Simulation summary

formula	space group	case	functional	remark	atomic volume [Å^3/atom]	experimental value
YHfNO2	Pmma, No. 51	-	MACE-MPA-0 (machine-learned potential)	-	13.7	-
intermetallic PdPb2	I4/mcm, No. 140	-	DFT (PBE)	-	24.7	volume = 22.95 Å³/atom (diffraction)
h-TiAl2	-	-	PET-OMAD-S (machine-learned potential)	-	15.6	volume = 16.09 Å³/atom (diffraction)
Ca2SeSO6	Pmn21, No. 31	(001) in-plane biaxial strain of +3.6%	DFT (PBE)	-	15.1	-
tetragonal rutile VO2	-	-	SevenNet-l3i5 (machine-learned potential)	doubtful: it relaxed to a cell whose proportions differ from the given one's by over 8%	10.3	volume = 9.77 Å³/atom (diffraction)
manganese telluride (MnTe)	P63/mmc, No. 194	-	SevenNet-l3i5 (machine-learned potential)	-	17.3	MnTe (Fm-3m): volume = 26.73 Å³/atom (diffraction)
thallium scandium sulfide (TlScS2)	P63/mmc, No. 194	(0001) in-plane biaxial strain of -1%	PET-OMAD-S (machine-learned potential)	-	21.8	-
cobalt nickel silicide (Co3NiSi8)	R-3m, No. 166	at 10 GPa	GFN1-xTB (tight binding)	-	13.1	-
ordered W0.5Mo0.5Al5	P312, No. 149	at 16 GPa	DFT (PBE)	-	13.9	-
barium gold arsenide (BaAuAs)	P63/mmc, No. 194	-	PET-OMAD-S (machine-learned potential)	-	26.7	-
EuBF4Cl	Pmn21	-	PBE+U	-	15.3	-
Gd3Ni4Si4	Immm	-	PBE+U	-	16.4	-
Zr5C2N3	R-3m, No. 166	(0001) in-plane biaxial strain of -2.25%	PET-MAD-S 1.6 (machine-learned potential)	-	12.1	-
tantalum titanium carbide (Ta5TiC6)	C2/m, No. 12	(001) in-plane biaxial strain of +3%	DFT (PBEsol)	-	11.2	-
CuAuSn	I4/mmm	-4.5% biaxial strain in the (110) plane	PET-MAD-S 1.6 (machine-learned potential)	-	17.9	-
ordered Hf0.5Zr0.5O2	Pmmn, No. 59	-0.8% uniaxial strain parallel to [001]	PET-OMat-S (machine-learned potential)	-	11.3	-
In3GaPAs3	Pmm2	-1% biaxial strain in the (001) plane	DFT (PBEsol)	-	25.8	-
zirconium titanium telluride (Zr6TiTe2)	P-62m, No. 189	-	DFT-LDA	-	20.8	-
ordered In0.75Al0.25P	Cm, No. 8	-	PET-OMat-S (machine-learned potential)	-	24.9	-
intermetallic Ca2Au2Pb	P4/mbm, No. 127	-	DFT (PBEsol)	-	24.3	volume = 24.72 Å³/atom (293 K, diffraction)
lithium bismuth oxide (LiBiO2)	R-3m, No. 166	-	DFT (r2SCAN)	-	13.4	LiBiO2 (Ibam): volume = 14.51 Å³/atom (diffraction)
1T-HfS2	-	-	PBE+D3(BJ)	-	21.5	-
zinc-blende SiGe	F-43m	-	DFT (r2SCAN)	-	21.4	-
β-Si3N4	P63/m	-	GFN1-xTB (tight binding)	-	11.3	volume = 10.39 Å³/atom (200 K, diffraction)